First-principles data

hybrid DFT (HSE06) run on BaGe₃Pd in Fmm2, No. 42 finished: volume = 21.7 Å³/atom
GFN1-xTB (tight binding) run on B2NP in P-4m2 finished: volume = 8.9 Å³/atom
DFT (PBEsol) run on AsB₂P in I-42d, No. 122, -0.8% biaxial strain in the (100) plane finished: volume = 12.4 Å³/atom
DFT (r2SCAN) run on wolframite indium orthotantalate, +1% biaxial strain in the (001) plane finished: volume = 12.2 Å³/atom; vs measured: unstrained InTaO4 (P2/c): volume = 11.98 Å³/atom (diffraction)
DFT (PBEsol) run on AlAsGaSb in P3m1, No. 156, at 8 GPa finished: volume = 23.1 Å³/atom
DFT (r2SCAN) run on HgMg₃Se₄ in P-43m, No. 215, +2.4% biaxial strain in the (111) plane finished: volume = 27.8 Å³/atom
hybrid DFT (HSE06) run on Mo₅Nb₃ in C2, No. 5 finished: volume = 16.2 Å³/atom
DFT (PBEsol) run on Ge₃Sn in P-4m2, No. 115 finished: volume = 25.6 Å³/atom
r²SCAN+SOC run on AsGa₆P₂Sb₃ in P3m1, No. 156, +2.4% uniaxial strain along [0001] finished: volume = 25.2 Å³/atom
OFR2 run on fluorite-type PtSn₂, -1% biaxial strain in the (111) plane finished: volume = 22.3 Å³/atom; vs measured: unstrained PtSn2 (Fm-3m): volume = 22.25 Å³/atom (diffraction)
DFT (PBEsol) run on CsNi₂O₄Rb₃ in Amm2, No. 38 finished: volume = 23.0 Å³/atom
DFT (PBEsol) run on GaO₄ScZn in R3m, No. 160, -0.75% biaxial strain in the (0001) plane finished: volume = 11.1 Å³/atom
hybrid DFT (HSE06) run on LaZrCu2Ga2 in P-6m2 finished: volume = 19.6 Å³/atom
MACE-MPA-0 (machine-learned potential) run on AlGaIn₂Se₄ in C2, No. 5 finished: volume = 28.3 Å³/atom
PET-MAD-S 1.6+D3(BJ) (machine-learned potential) run on MgHgS2 in R-3m, at 2 GPa finished: volume = 22.6 Å³/atom
hybrid DFT (HSE06) run on CrCu₅ in Cmmm, No. 65 finished: volume = 12.8 Å³/atom
hybrid DFT (HSE06) run on CoGeMnZr in F-43m, No. 216, +3% biaxial strain in the (001) plane finished: volume = 14.0 Å³/atom
SevenNet-l3i5 (machine-learned potential) run on InNiPdZn in F-43m, No. 216 finished: volume = 15.2 Å³/atom
r²SCAN+SOC run on MnP-type WP in Pnma, +2% uniaxial strain along [100] finished: volume = 14.7 Å³/atom; vs measured: unstrained WP (Pnma): volume = 14.39 Å³/atom (diffraction)
DFT (PBEsol) run on NbGe in P63/mmc finished: volume = 17.7 Å³/atom
MS-B86bl run on Al₃NiTi₂ in R-3m, No. 166 finished: volume = 14.9 Å³/atom
rVV10 run on Ge₂InScSe₅ in P3m1, No. 156 finished: volume = 25.4 Å³/atom
DFT (LDA) run on 2-MnP4 in P-1, -1% biaxial strain in the (010) plane finished: volume = 13.7 Å³/atom; vs measured: unstrained MnP4 (P-1): volume = 14.61 Å³/atom (diffraction)
MACE-MPA-0+D3(BJ) (machine-learned potential) run on kesterite CZGeS, +1.5% biaxial strain in the (110) plane finished: volume = 18.7 Å³/atom
DFT (PBEsol) run on YAgNi in Imma finished: volume = 17.6 Å³/atom
r²SCAN+rVV10 run on S₄SeSn in P2/m, No. 10, at 8 GPa finished: volume = 19.1 Å³/atom
DFT (r2SCAN) run on La₄S₃SeTe₃ in C2, No. 5 finished: volume = 33.2 Å³/atom
DFT (r2SCAN) run on copper(I) chromite in Cmcm, No. 63 finished: volume = 10.8 Å³/atom; vs measured: CuCrO2 (R-3m): volume = 10.91 Å³/atom (diffraction)
DFT (r2SCAN) run on Mg3BN3 in P63/mmc finished: volume = 12.3 Å³/atom; vs measured: volume = 12.46 Å³/atom (diffraction)
PET-OMAD-S (machine-learned potential) run on Cu2Ga2SeS3 in C2 finished: volume = 19.0 Å³/atom
r²SCAN+SOC run on NbW4 in I4/mmm finished: volume = 16.3 Å³/atom
DFT (r2SCAN) run on Au₂BaSn₂ in I4/mmm, No. 139 finished: volume = 26.5 Å³/atom; vs measured: Au2BaSn2 (P4/nmm): volume = 25.76 Å³/atom (273 K, diffraction)